At the RPA@r2SCAN level, tetragonal Cd2SiGeN4 (I-4, no. 82) (1/1 superlattice) shows a formation energy of -0.4 eV/atom.

According to MACE-MPA-0 (machine-learned potential), hexagonal TaZn3 (P-6m2, no. 187) has a formation energy of 0.1 eV/atom.

According to rSCAN, CaPbP2 (I-42d) has a formation energy of -0.4 eV/atom.

At the MACE-MPA-0 (machine-learned potential) level, tetragonal TiNi2SiGe (P4/mmm, no. 123) (2/2 superlattice) shows a formation energy of -0.5 eV/atom.

At the SevenNet-l3i5 (machine-learned potential) level, monoclinic Ti2PdIrSiGe (P21, no. 4) (2/2 superlattice) shows a formation energy of -0.8 eV/atom.

At the HSE level, β-W-type Nb3In (remark: doubtful: it includes the strain energy of another functional's geometry) shows a formation energy of -0.1 eV/atom.

According to PET-OMat-S (machine-learned potential), tetragonal HfCrCu6 (P4/mmm, no. 123) (1/1 superlattice) has a formation energy of 0.2 eV/atom.

According to r²SCAN, NbNiGe (Pnma) has a formation energy of -0.5 eV/atom.

According to GGA-PBEsol, monoclinic Ca4AgAuO6 (C2/m, no. 12) (1/1 superlattice) has a formation energy of -2.1 eV/atom.

According to PET-OMAD-S (machine-learned potential), tetragonal HfTiAs (I4/mmm, no. 139) (1/1 superlattice) has a formation energy of -0.7 eV/atom.

According to optB86b-vdW, orthorhombic HfZrFeNi (Amm2, no. 38) (remark: doubtful: it includes the strain energy of another functional's geometry) has a formation energy of -0.4 eV/atom.

In the lab, PtAl2 (Fm-3m) shows a formation enthalpy of -252 kJ/mol (quoted from the de Boer and Pretorius compilations). At the LDA level, CaF2-type PtAl2 shows a formation energy of -0.9 eV/atom.

At the r²SCAN level, MnCuCo4Sn2 (P4/mmm) (1 + 1 superlattice) (remark: doubtful: it relaxed to a cell whose proportions differ from the given one's by over 8%) shows a formation energy of 0.1 eV/atom.

In the lab, KBr (Fm-3m) shows a formation enthalpy of -94.12 kcal/mol (NaCl type, 298 K). At the WC level, rock-salt KBr (Fm-3m, no. 225) shows a formation energy of -1.8 eV/atom.

According to GGA-PBEsol, Ru3AsP (P-3m1) (2 + 2 superlattice) has a formation energy of -0.3 eV/atom.

At the r2SCAN-L level, monoclinic Rh2PtTi2Al2 (P21/m, no. 11) (2/2 superlattice) (remark: doubtful: it includes the strain energy of another functional's geometry) shows a formation energy of -0.8 eV/atom.